{"compound": "Pr2Br5", "space_group": "P2_1/m, No. 11", "method": "r2SCAN+rVV10", "mean atomic volume [Å^3/atom]": 31.1}
{"compound": "BeCr2O4", "space_group": "Pnma, No. 62", "method": "r2SCAN+U", "mean atomic volume [Å^3/atom]": 9.1}
{"compound": "YMoO3", "space_group": "Pnma, No. 62", "method": "r2SCAN+U", "mean atomic volume [Å^3/atom]": 12.4}
{"compound": "double perovskite Ba2EuSbO6", "method": "r²SCAN", "mean atomic volume [Å^3/atom]": 15.4, "observed": "volume 15.29 Å³/atom (diffraction)"}
{"compound": "BiAlBr6", "space_group": "P-1", "method": "r2SCAN+rVV10", "mean atomic volume [Å^3/atom]": 32.5, "observed": "volume 33.22 Å³/atom (diffraction)"}
{"compound": "alpha-NaMnO2", "space_group": "C2/m", "method": "r2SCAN+U", "mean atomic volume [Å^3/atom]": 10.8, "observed": "volume 10.70 Å³/atom (diffraction)"}
{"compound": "LaMnSbO6", "space_group": "P312, No. 149", "method": "r2SCAN+U", "mean atomic volume [Å^3/atom]": 13.2}
{"compound": "PrBS3", "space_group": "Pna21", "method": "r²SCAN", "mean atomic volume [Å^3/atom]": 20.8, "observed": "volume 20.19 Å³/atom (298 K, diffraction)"}